Al2PSb (P-4m2), +2% biaxial strain in the (110) plane, other dimensions held by optPBE-vdW => theoretical minimum vertical band gap 0.639 eV
CdBeSe2 (Pmn21, no. 31) by PBEsol => theoretical minimum vertical band gap 1.431 eV
Rb2TiCl2Br4 (C2/m) by mTASK => theoretical minimum vertical band gap 2.663 eV
4H-zinc sulphide by LDA => theoretical minimum vertical band gap 1.927 eV [experiment: band gap 3.85 eV (4H)]
yttrium fluoroselenide (YSeF) (P4/nmm, no. 129) by PBEsol => theoretical minimum vertical band gap 0.801 eV
MgCd3S4 (P3m1), +1.5% uniaxial strain along [0001] by HSE06 => theoretical minimum vertical band gap 2.465 eV, energy relative to the unstrained structure 1.185 meV per atom, uniaxial stress σ (positive in tension) 1.037 GPa
copper aluminum diselenide (CuAlSe2) (P42/m, no. 84) by rev-vdW-DF2 => theoretical minimum vertical band gap 2.770 eV [experiment: CuAlSe2 (I-42d): band gap 2.7 eV]
PbGe2Te3 (Cm, no. 8), -1% biaxial strain in the (001) plane by vdW-DF3-opt1 => theoretical minimum vertical band gap 0.870 eV
Lu2Cu2STe3 (C2, no. 5), on the lattice of Cu2In2STe3 by HSE06 => theoretical minimum vertical band gap 2.151 eV
hexagonal cesium magnesium chloride (P63/mmc, no. 194) by B3LYP => theoretical minimum vertical band gap 6.896 eV [experiment: band gap 8.5 eV]
In4Ga3AlSb8 (P-4m2) by GW (G0W0@HSE06) => theoretical minimum vertical band gap 0.765 eV
Rb2PdF2Cl2 (Pmm2) by GW (G0W0@PBEsol) => theoretical minimum vertical band gap 4.313 eV
Al5As4Sb (I-4m2, no. 119), +1% uniaxial strain along [001], other dimensions held by DD-RSH-CAM => theoretical minimum vertical band gap 1.921 eV
Cd3ZnS2Se2 (R3m, no. 160) by HSE06 => theoretical minimum vertical band gap 0.650 eV
BeZn2S2Se (P3m1) by HSEsol => theoretical minimum vertical band gap 3.017 eV
In2Ca3O6 (I4/mmm, no. 139) by r²SCAN+D3(BJ) => theoretical minimum vertical band gap 2.547 eV